As_Te in WSTe (space group P-3m1) (under -2.25% of biaxial strain in the (0001) plane (on the ordered crystal's own axes), 1 in 8) was studied in PET-OMat-S+D3(BJ) (machine-learned potential), where its substitutional energy equals -0.2 eV.
A 2D sheet of alpha-GeSe (space group Pnma) (3 layers) was studied in GLLB-SC, where its calculated smallest direct gap equals 1.638 eV. Measurements on GeSe (Pnma) find a smallest direct gap of 1.52 eV (nanostructure, 4 layers, diffuse reflectance).
A 2D sheet of WAsBr (space group P6₃mc) (1 layer) was studied in rev-vdW-DF2, where its formation energy from the elements equals 0.0 eV/atom.
Within PET-MAD-S 1.6 (machine-learned potential), Ag₂SbPS₆ (space group Cm) is found to have a mean atomic volume of 24 Å³/atom.
Within DFT-PBEsol, neutral V_C (next to 4 Hf and 2 Nb) in HfNbC₂ (space group P4/mmm) (32-atom cell) is found to have an average outward movement of the atoms coordinating the defect site of 0.079 Å and a max. displacement of host atoms of 0.136 Å.
Within DFT-PBEsol, the (010) surface of Ca2SnGe (space group Amm2) (4.6 Å film) is found to have a CBM depth below vacuum of 2.8 eV.
Neutral Be_Ga in Be₃Ga (space group P-6m2) (48-atom cell, Be-rich) was studied in DFT-PBE (remark: doubtful: it includes the strain energy of another functional's geometry), where its defect formation enthalpy ΔH_f equals 0.5 eV.
The (010) surface of Ta₂O₅ (space group Cmmm) (13.0 Å film) was studied in MACE-MPA-0 (machine-learned potential), where its surface energy γ equals 0.7 J m-2.
A thin film exposing the (001) face of CoO (about 12 Å thick) was studied in DFT-PBEsol (remark: not the ground state), where its magnetic moment per atom equals 1.5 μB per atom.
Within DFT-HSE06, Br substituting for Cl in Cu3TeS3Cl (space group R3m) (1 in 4) is found to have a calculated largest gap near E_F of 1.912 eV and a calculated occupied-unoccupied gap of 1.912 eV.
Co₂Al (space group P-3m1) was studied in DFT-PBEsol, where its mean atomic volume equals 11 Å³/atom.
Within CHGNet 0.3.0+D3(BJ) (machine-learned potential), a 2D sheet of WMoS₄ (space group Pmmn) (2 layers) is found to have an energy of cleavage of 0.5 J m-2.
SrI₂ (space group Pnma) was studied in HSE06@PBE, where its calculated smallest direct gap equals 4.714 eV.
Within DFT-PBE, P_S (3-fold site) in a sheet of Bi₄S₃Te₃ (1 in 6) is found to have a unit-cell parameter a of 4.221 Å, a b-axis length of 7.360 Å, a thickness between the outermost atoms of 7.405 Å, an avg. dopant–NN distance (3 neighbors) of 2.742 Å and a relative change in area per atom of -0.485 %.
Within DFT (LDA), the (0001) surface of ilmenite-type MgSnO₃ (9.4 Å film) is found to have a calculated E_gap of 3.1 eV. Measurements on MgSnO3 (phase not stated) find an optical gap of 3.38 eV (film, direct allowed, spray-deposited from 1:1 Mg:Sn solution, annealed at 500 C, Tauc plot).
MgGeO₃ (space group C2/m) was studied in DFT-PBEsol, where its average distance from Ge to the nearest atom equals 1.738 Å.